| Compound | Space group | Case | experimental value | Functional | Remark | Result |
|---|---|---|---|---|---|---|
| bcc Ag | - | - | Ag (Fm-3m): volume = 17.06 Å³/atom (diffraction) | GGA-PBEsol | - | V/N 16.8 Å³ per atom |
| tetragonal YBa2Ag3O6 | P4/mmm, No. 123 | - | - | MACE-MPA-0 (machine-learned potential) | without LO-TO splitting | highest phonon wavenumber at q = 0 (without LO–TO splitting) 635 1/cm |
| tetragonal Y2BiO2 | I4/mmm, No. 139 | +1.2% strain applied along the [100] axis | unstrained Y2BiO2 (ThCr2Si2 type, I4/mmm): a = 3.873, c = 13.264 Å (polycrystal, nominal O content x = 1.6, excess interstitial O, powder XRD Rietveld) | r²SCAN | - | cell length c 13.47 Å; calculated density 6.871 g/cm3; mean nearest-neighbour distance 2.486 Å; shortest O–neighbor distance in the first coordination shell 2.217 Å; longest O–neighbour distance in the first coordination sphere 2.236 Å; ⟨ε_⊥⟩ -0.470 % |
| cubic CaMgCo4 | F-43m, No. 216 | +1.5% strain applied along the [001] axis | - | LDA | - | magnetization M 0.79 μB/atom |